Calculated properties

- MoWSe₄, nanosheet: DFT-PBEsol ΔEf -0.64 eV per atom
- Fe3NiB4 in Pmn21, +2.25% biaxial strain in the (100) plane: DFT-PBEsol density of states within about 0.4 eV of the Fermi energy 0.635 states/eV per atom, spin polarization near the Fermi level -45.32 %, largest atomic spin magnetic moment 1.230 μB, average in-plane normal stress (+ tensile, − compressive) 9.553 GPa
- NbZrHfSe₆, nanosheet: DFT-PBE average nearest-neighbor distance 2.647 angstrom, thickness excluding van der Waals radii 3.234 angstrom, lattice constant a 6.369 angstrom, mean bond length between the Nb site and its 6 nearest neighbours 2.636 angstrom
- ZnSiS₃ in Cc: DFT-PBEsol distance from sulfur to the closest atom in its first coordination shell 2.048 angstrom, maximum first-shell S–neighbour separation r_max 2.428 angstrom
- AlCuAgPt in Pmmm, under uniaxial strain of -0.5% in the [010] direction: optB88-vdW atomic volume 15.0 Å³ per atom
- HfZrCN in P2/m, -0.5% uniaxial strain along [001]: rev-vdW-DF2 density of states within about 0.2 eV of the Fermi energy 0.252 states/eV per atom, E(ε) − E(0) 0.434 meV per atom, σ_uniaxial (tensile > 0) -2.205 GPa
- PHF₂ in P2₁2₁2₁, +1% biaxial strain parallel to (001): rev-vdW-DF2 (remark: doubtful) orientationally averaged effective hole mass (harmonic average) 1.666 m0
- ScAlO3 in C2/m, -1.5% biaxial strain in the (001) plane: PET-OMat-S (machine-learned potential) atomic volume 10.5 Å³ per atom [experiment: unstrained ScAlO3 (Pnma): volume 9.30 Å³/atom (293 K, diffraction)]